C8H12Br4 (P21/c): theory against experiment

Volume: calculated: r2SCAN+rVV10 11.73 Å³/atom | expt.: 12.15 Å³/atom (143 K, diffraction)